HfCuSi2 in P4/nmm, compare: mixture by DFT (PBEsol) -> band gap in PBEsol 0.00 eV
Ba24Te15SeO72 in P3m1 by HSE06 hybrid DFT -> theoretical band gap 4.4 eV
BiRuO5 in P1 by r²SCAN+rVV10 -> density 5.86 g/cm³, energy above competing phases 159 meV/atom, cohesive energy 4.25 eV/atom
ilmenite-type magnesium metagermanate by a hybrid's calculation of manganese's light (HSE06 ΔSCF on r²SCAN+U's structure, scaled to measurement) -> energy of Mn²⁺'s emission 1.828 eV
Hf2VAl3 in R-3m by DFT (PBEsol) -> shear modulus 98 GPa, Young's modulus 235 GPa
BeCaO2 in P3121 by HSE06 hybrid DFT -> theoretical band gap 6.9 eV
IrLuO6Sr2 in P21/c by r2SCAN meta-GGA -> bulk modulus 158 GPa
NNb3 in Pnma by DFT-LDA -> shear modulus 97 GPa, Young's modulus 255 GPa
SiZr3 in P42/n by r2SCAN meta-GGA -> mean energy of a set of vacancies 2.59 eV
RhYZn2 in Cmcm by r2SCAN meta-GGA -> theoretical band gap 0.0 eV
Ti6InBi in Pm-3, (210) surface by r2SCAN meta-GGA -> surface energy 1.6 J/m2
Ag2HgS2Se2Si in C2 by HSE06 hybrid DFT -> theoretical band gap 1.3 eV
C4F12P2 in P-1 by DD-r²SCANH -> excess of the least direct gap over the band gap by DD-r2SCANH 0.19 eV
yttrium tritelluride in Cmcm by r²SCAN+rVV10 -> volume 30 Å³/atom
(010) Ba3InN surface in C2/m by r2SCAN meta-GGA -> surface energy 0.4 J/m2
CsAlO2 in Fd-3m, (111) surface by r2SCAN meta-GGA -> surface energy 1.0 J/m2
(11-20) BGe3Ta5 surface in P63/mcm by r²SCAN+rVV10 -> work function 4.5 eV
zinc-blende GaSb in F-43m, (110) surface by RPBE (remark: on (110), next to Ga and Sb) -> barrier to splitting gaseous H2 in RPBE 1.20 eV, transition-state energy for splitting H2 in RPBE 1.20 eV, energy of H2's fragments side by side in RPBE 0.36 eV
CoGdSi2 in Cmcm by r2SCAN meta-GGA -> bulk modulus 129 GPa
Cu2HgSSe3Sn in Cm by HSE06 hybrid DFT -> volume 24 Å³/atom
NdNiSi2 in Cmcm by r2SCAN meta-GGA -> bulk modulus 122 GPa
Ca2NiCoN2 in Pmmm by r2SCAN meta-GGA -> formation energy -0.7 eV/atom
(111) FeIr3 surface in Pm-3m by RPBE -> adsorption energy of H by RPBE -0.34 eV, adsorption energy of O by RPBE 0.51 eV, adsorption energy of H less that of O by RPBE -0.85 eV
ferroelectric orthorhombic zirconium(IV) oxide by r2SCAN meta-GGA -> electronic permittivity by r2SCAN 5.04 [measured: ZrO2 (phase not stated): electronic permittivity = 4.8 (from refractive index squared)]
Li24Nb7O28Ru in P1 by r2SCAN meta-GGA (remark: the magnetic order is undecided) -> magnetic moment 0.0 μB/atom
K2NiF4-type dicalcium germanate in I4/mmm by r2SCAN meta-GGA -> density 4.42 g/cm³, energy above competing phases 99 meV/atom, cohesive energy 5.48 eV/atom [measured: density = 4.42 g/cm³ (K2NiF4 type, 298 K, X-ray density, X-ray powder diffraction)]
(11-20) Hf5O36Sr24Zr surface in P-3 by r2SCAN meta-GGA -> surface energy 0.9 J/m2
K2SiTe5 in I4/mcm by DD-r²SCANH with spin-orbit coupling -> excess of the least direct gap over the band gap by DD-r2SCANH 0.00 eV
Rb2S4U in I4/mmm by r²SCAN+rVV10 -> theoretical band gap 0.7 eV
InSiTe3 in P-31m, F in an interstitial position by r²SCAN+rVV10, against HSE06's band edges -> defect's donor level, below the conduction-band bottom 0.60 eV, defect's acceptor level, above the valence-band top 0.36 eV, defect's deepest level, from the nearer band edge 0.36 eV
(112) ordered AlSb0.5As0.5 surface in P-4m2 by r²SCAN+rVV10 -> surface energy 0.8 J/m2
ordered Ca2Sn0.125Si0.875O4 in P1, NM calculation by r2SCAN meta-GGA -> formation energy -3.2 eV/atom